Computed values

We ran r2SCAN+D3(BJ) on monoclinic ordered W0.75Mo0.25STe (#6) and found that its calculated VBM–CBM gap is 0.57 eV.
We ran GLLB-SC on a free-standing 2D crystal of trigonal ordered GaSe0.5S0.5 (#164) (2 layers) and found that its calculated VBM–CBM gap is 3.01 eV.
When zinc-blende ZnS (#216) is calculated with PBEsol, the calculated VBM–CBM gap is 2.31 eV. In the lab, it shows a band gap of 3.68 eV (zinc blende, direct, bulk).
When a sheet of SnGeSe2 (Pmc21) (2 layers) is calculated with PBE0@PBE, the calculated VBM–CBM gap is 1.74 eV.
When chalcopyrite cadmium tin diarsenide is calculated with LDA, the calculated VBM–CBM gap is 0.00 eV. In experiments on CdSnAs2 (I-42d), the band gap is 0.26 eV (chalcopyrite, 0 K).
We ran PBE0@PBE on NaNbO2 (P63/mmc) and found that its calculated VBM–CBM gap is 2.82 eV.
We ran PBEsol on orthorhombic Mn2PtNi (#65) and found that its calculated VBM–CBM gap is 0.00 eV.
When trigonal Ti4Al2CN(10-10) surface (#164) (10.5 Å film) is calculated with PBE, the calculated VBM–CBM gap is 0.00 eV.
When wurtzite cadmium(II) telluride(11-20) surface (11.7 Å film) is calculated with PBE0@PBE, the calculated VBM–CBM gap is 2.72 eV. In the lab, CdTe (P63mc) shows a band gap of 1.47 eV (film, UV-Vis absorption).
When a free-standing 2D crystal of rhombohedral ordered InTe0.5Se0.5 (#160) (2 layers) is calculated with r2SCAN+D3(BJ), the calculated VBM–CBM gap is 1.19 eV.
When trigonal Al5InN6 (#157) is calculated with HSE06@PBE, the calculated VBM–CBM gap is 4.18 eV.
We ran RPBE on the (001) face of tetragonal germanium(IV) oxide (GeO2) (#141) (4.6 Å film) and found that its calculated VBM–CBM gap is 0.00 eV. Measurements on bulk GeO2 (rutile, P42/mnm) find a band gap of 4.68 eV (10 K, optical absorption).